Simulation summary

formula  symmetry  observed  method  cell volume per atom [A^3/atom]
rutile FeF2  P42/mnm  volume 12.16 Å³/atom (diffraction)  r2SCAN+U  12.3
Ba12La8Ti7SnNb8O60  P3m1  -  DFT-r2SCAN  13.5
Ca23Ge4SbO32  Amm2  -  DFT-HSE06  14.0
MgZrMo3O12  Pna21  volume 17.60 Å³/atom (298 K, diffraction)  DFT-r2SCAN  17.9
LaNiRuGe2  P4/nmm  -  DFT-r2SCAN  18.1
low-temperature monoclinic BaBiO3  P21/c  volume 16.36 Å³/atom (diffraction)  DFT-HSE06  16.4
Pb7Ti8GeO32  Fmm2  -  DFT-HSE06  11.7
KBiMgCl6  P-31c  -  r2SCAN+rVV10  29.1
Mo16FeNi31  Fmm2  -  DFT-PBEsol  11.9
Cs2Sr3Cl8  C2/m  -  DFT-r2SCAN  40.0
CaCu4Al2  I4/mmm  -  DFT-r2SCAN  14.9
TiNb2O7  P1  -  DFT-r2SCAN  13.3